Simulation summary

## BaTi4O9 (Pmmn)
PBEsol results
low-frequency dielectric constant: 57.1
experiment: static permittivity = 38 (polycrystal, microwave measurement at 6-7 GHz)

## Ba2BiInS5 (Cmc21)
BLYP results
computed smallest direct gap: 1.65 eV

## NbRh3 (Pm-3m)
MS2 results
bulk modulus B: 283 GPa

## antiferroelectric orthorhombic PbHfO3
revPBE+D3 results
elastic stiffness c33: 247 GPa
elastic stiffness c44: 71.3 GPa
elastic stiffness c66: 79.5 GPa

## cyanospinel K2Hg(CN)4
BLYP results
bulk modulus B: 14 GPa

## B1 NaI
r2SCAN+rVV10 results
highest Γ phonon frequency (with NAC): 179 cm⁻¹
longitudinal optical phonon frequency at the Γ point: 179 cm⁻¹
experiment: zone-centre LO phonon = 180 cm⁻¹ (NaCl type, infrared reflection analysis)

## Y5Pb3 (P63/mcm)
MACE-MPA-0 (a learned potential that was trained on PBE), at its own relaxed structure and not DFT's results
volume per atom: 29.6 A^3/atom

## KI (Fm-3m)
LDA results
E_form: -1.49 eV atom⁻¹
experiment: formation enthalpy = -327.7 kJ/mol (298 K, thermochemical tables)